First-principles data

According to r²SCAN, a configurationally random alloy of RuAl1−xGax (x = 0.267) [Pm-3m] has a volume of 13.3 Å³ per atom. According to r2SCAN+rVV10, a random alloy of Sn0.857Nb0.143Se2 [P-3m1] has a volume of 26.1 Å³ per atom. According to r²SCAN, a configurationally random alloy of AgInxAl1−xO2 (x = 0.733) [R-3m] has a volume of 13.7 Å³ per atom. According to r²SCAN, a configurationally random alloy of CuBxFe1−xS2 (x = 0.5) [I-42d] has a volume of 16.0 Å³ per atom. According to r2SCAN+rVV10, a configurationally random alloy of GaxMn1−xSb (x = 0.933) [F-43m] has a volume of 28.5 Å³ per atom. According to r²SCAN, a configurationally random alloy of TiSc3Co4Ge7 [I4/mmm] has a volume of 14.7 Å³ per atom. According to r²SCAN, ZrAuGa [P63/mmc] has a volume of 18.2 Å³ per atom. At the r²SCAN level, a configurationally random alloy of La2Cu0.5Pd0.5O4 [I4/mmm] shows a volume of 14.7 Å³ per atom. According to r²SCAN, Ag9 Ca1 In2 [R-3m] has a volume of 20.2 Å³ per atom. At the r²SCAN level, a random alloy of Nb0.25Ta0.75FeP [Pnma] shows a volume of 12.5 Å³ per atom. When MoO(PO4) (Cc) is measured, the volume is 12.23 Å³/atom (300 K, diffraction). At the r2SCAN+U level, MoO(PO4) [Cc] shows a volume of 12.4 Å³ per atom. At the r2SCAN+rVV10 level, a configurationally random alloy of Sr1.875Ca1.125SiO [Pnma] shows a volume of 23.5 Å³ per atom. At the r²SCAN level, a configurationally random alloy of YxSc1−xVO4 (x = 0.35) [I41/a] shows a volume of 10.9 Å³ per atom. At the r²SCAN level, Gd1 O1 Sn1 [P4/nmm] shows a volume of 20.9 Å³ per atom. According to r²SCAN, As1 Cu1 F7 [Imma] has a volume of 14.0 Å³ per atom. When Nd2Te5 (Cmcm) is measured, the volume is 30.62 Å³/atom (diffraction). According to r2SCAN+rVV10, Nd2Te5 [Cmcm] has a volume of 31.1 Å³ per atom. According to r2SCAN+rVV10, Te3 V2 [C2/m] has a volume of 25.8 Å³ per atom. As measured, AgInP2O7 (P21/c) has a volume of 12.82 Å³/atom (296 K, diffraction). At the r²SCAN level, AgInP2O7 (silver indium pyrophosphate) [P21/c] shows a volume of 12.9 Å³ per atom. According to r2SCAN+U, a random alloy of V0.125Sn0.875O2 [Cmmm] (remark: The cell didn't keep the structure that is given, since the atoms of one kind of site moved 0.13 Å together, so its values are those of a distorted form) has a volume of 11.8 Å³ per atom. According to r²SCAN, SrPtIn6 [P4/mmm] has a volume of 25.9 Å³ per atom. At the r2SCAN+rVV10 level, K1 P1 Sn1 [P63mc] shows a volume of 29.1 Å³ per atom. At the r2SCAN+rVV10 level, Mg3Se2S [Cc] shows a volume of 24.8 Å³ per atom. In experiments on Zn2SiO4 (R-3), the volume is 12.46 Å³/atom (diffraction). According to r²SCAN, Zn2SiO4 (zinc orthosilicate) [R-3] has a volume of 12.4 Å³ per atom. Experiment gives SrTiO3 (Pm-3m) a volume of 11.91 Å³/atom (diffraction). According to r²SCAN, cubic strontium titanium trioxide [Pm-3m] has a volume of 11.9 Å³ per atom.